Computed values

Rb2MgZn2S4 [C2/m] by DFT (LDA) → ΔH_f -1.25 eV atom⁻¹
Ca3HfO8Sr3 [C2/m], +2% uniaxial deformation along [001], cell otherwise fixed by DFT (r2SCAN) (remark: doubtful) → hole effective mass (harmonic mean over directions) 1.237 m₀
B2O3-I, uniaxial strain ε = -3% along [0001] by DFT (PBEsol) → strain energy 2.031 meV per atom, uniaxial stress σ (positive in tension) -1.871 GPa
Ca3O6Sc2 [I4/mmm] by MACE-MPA-0 (machine-learned potential) → atomic volume 14.2 Å3/atom
In2LuO6Y [P-3m1] by HLE16 → hole effective mass (harmonic mean over directions) 1.455 m₀
Ge2SnSe2Te2 [C2/m] by hybrid DFT (HSE06) → computed bandgap energy 0.00 eV
C10H14O4Pt [P-1], ε_biax = +1% in the (001) plane, all other strains zero by hybrid DFT (HSE06) → computed bandgap energy 3.55 eV
Sb4AlP5 [I-4m2] by DFT (LDA) (remark: doubtful: it includes the strain energy of another functional's geometry) → ΔH_f 0.27 eV atom⁻¹
AuS6ScSr2 [Fm-3m] by hybrid DFT (HSE06) (remark: doubtful: it includes the strain energy of another functional's geometry) → ΔH_f -0.98 eV atom⁻¹
As6BiCs3Se12 [P-3] by PET-OMat-S (machine-learned potential) → bulk modulus B_0 9 GPa
C16Co2F24Se8 [P-1], using the C16Co2F24S8 cell parameters by rVV10 → maximum atom-resolved spin moment 0.678 μ_B
AsB4NP2 [Pm] by GAM → hole effective mass (harmonic mean over directions) 0.321 m₀
ordered W0.5Mo0.5Se2 [P-6m2], P-6m2 configuration, 50% heteroatomic pairs by GFN1-xTB (tight binding) (remark: doubtful: it relaxed to a cell whose proportions differ from the given one's by over 8%) → computed bandgap energy 1.12 eV [experimental value: W0.5Mo0.5Se2 (monolayer, P63/mmc): optical gap = 1.57 eV (monolayer, 300 K, photoluminescence)]
wurtz-stannite AgCd2GaS4, -3% biaxial strain parallel to (001) by PBEsol+D3(BJ) → average electron effective mass 0.13 m₀
Co3Fe3Pd2 [P4mm] by PBEsol+DMFT → largest local d moment surviving at long times in the paramagnet 2.610 μ_B, largest instantaneous d-shell magnetic moment 2.816 μ_B
AlFe2 [P-3m1] by PET-OMat-S (machine-learned potential) → G_VRH 73.70 GPa, E_VRH 186.5 GPa, second-order elastic constant C11 271.2 GPa, second-order elastic constant C12 86.04 GPa, second-order elastic constant C13 41.02 GPa, second-order elastic constant C33 312.7 GPa
Al5GaP5As [Pmm2], +6.75% shear strain between [001] and [010] by GLLB-SC → average electron effective mass 0.34 m₀
ordered Cd0.5Zn0.5S [P-4m2], -0.8% biaxial strain parallel to (110) by PET-OMat-S (machine-learned potential) → atomic volume 22.9 Å3/atom
As2Co5Y2 [P4/mmm], using the Y2Co5P2 cell parameters by MS-PBEl → total magnetic moment per atom 0.13 μB/atom
ScTaPt4Ga2 [P-6m2] by HISS → atomic volume 16.4 Å3/atom
C14H12N2O4 [P-1] by PBEsol+D3(BJ) → computed bandgap energy 2.81 eV
inverse Heusler CoMn2Si by DFT (LDA) → N(E) within ~0.2 eV of E_F 0.809 states/eV per atom, average Fermi velocity 1.362 10⁵ m/s, spin polarisation near the Fermi level 93.86 %, maximum atom-resolved spin moment 2.459 μ_B
SbSc3Se6 [P21/m] by PET-OMat-S+D3(BJ) (machine-learned potential) → lowest zone-center optical phonon frequency (negative if imaginary) 35.87 1/cm
Cd2Mg2Se3Te [Pm] by DFT (r2SCAN) → hole effective mass (harmonic mean over directions) 0.396 m₀, energy relative to the ordered C2 structure 1.070 meV per atom